DFT results

compound	space group	system	measured	theory	remark	atomic volume [Å^3/atom]
FeNi₄Pd₂Pt	P4mm	-	-	PBEsol	-	12
GePb₃Se₄	P4/mmm	-	-	GFN1-xTB (tight binding)	-	24
ordered Cd₀.₅Zn₀.₅Se₀.₅Te₀.₅	P3m1	-	-	Stillinger-Weber (force field)	-	28
CdO₂Sn	P4mm	-	-	rVV10	-	18
rhombohedral bismuth ferrite	R3c	-	volume = 12.47 Å³/atom (295 K, diffraction)	PBE	-	13
In2Ga2SSe3	P3m1	+2.4% biaxial strain in the (0001) plane	-	PBE+D3(BJ)	-	27
Al₄Mg	R3̄m	-	-	PET-OMat-S (machine-learned potential)	-	18
AgRu	Cmmm	-	-	PBEsol	-	15
C₂NbV	R3m	-	-	PET-OMAD-S (machine-learned potential)	-	12
PtGeSeTe	P4/mmm	-	-	r2SCAN+SOC	-	21
ordered In₀.₂Ga₀.₄Al₀.₄N	Cm	-	-	r2SCAN	-	12
C₃N₄Nb₅V₂	Imm2	(001) biaxial strain, ε = -2.4%	-	PET-OMAD-S (machine-learned potential)	-	10
Al2Ge4O11	P-1	+0.5% uniaxial strain along [010]	-	PET-OMat-S+D3(BJ) (machine-learned potential)	-	14
rock salt indium nitride	Fm3̄m	at 3 GPa	InN (P63mc) at ambient pressure: volume = 15.39 Å³/atom (diffraction)	PBE+rVV10L	-	13
GaBP2	P3m1	-1% uniaxial strain along [0001]	-	SCAN	-	16
LaRbS₂	R3̄m	-	volume = 30.54 Å³/atom (293 K, diffraction)	PET-OMAD-S (machine-learned potential)	-	30
CuPt-ordered InAs₀.₅Sb₀.₅	-	(112̄0) biaxial strain, ε = -0.8%	-	PET-OMat-S (machine-learned potential)	-	33
CoF₁₁LiZr₂	C2/m	-	-	PBE+U	-	14
PdPtSi₂	Pmn2₁	-	-	r2SCAN	-	15
delta1-molybdenum mononitride	-	-	MoN (P63mc): volume = 10.01 Å³/atom (diffraction)	PET-OMAD-S (machine-learned potential)	-	10
PtSe	P42/mmc	-	-	r2SCAN	-	22
La2RuAlO6	P4/mmm	-	-	MACE-MPA-0 (machine-learned potential)	-	12
HfSi₂V	Pmmm	-	-	r2SCAN	-	15
ordered Ta₀.₂₅Nb₀.₇₅N	P6̄m2	+0.75% strain applied along the [0001] axis	-	PET-OMAD-S (machine-learned potential)	-	11
cubic palladium diselenide	-	(110) biaxial strain, ε = +1.5%	unstrained PdSe2 (Pbca): volume = 21.20 Å³/atom (diffraction)	PET-OMAD-S (machine-learned potential)	-	20
ZnB4In	Pmmm	-	-	PBEsol	-	10
arsenic (As)	Pm3̄m	-	As (R-3m): volume = 21.53 Å³/atom (diffraction)	PBE	-	21
Sr3Ru2S7	C2/m	at 1 GPa	-	PBEsol	-	21
Ge₄NiRu	R3̄m	-	-	r2SCAN	-	16
O₈P₂Zn₃	C2/c	-2.4% strain applied along the [001] axis	unstrained O8P2Zn3 (C2/c): volume = 12.80 Å³/atom (diffraction)	PBE	-	14
tungsten trioxide (WO₃)	Pbca	+2% strain applied along the [001] axis	unstrained WO3 (P21/c): volume = 13.24 Å³/atom (diffraction)	PET-OMat-S (machine-learned potential)	doubtful	15
Ag₂MnS₄Sn	I4̄2m	(001) biaxial strain, ε = -2%	-	MACE-MPA-0 (machine-learned potential)	-	24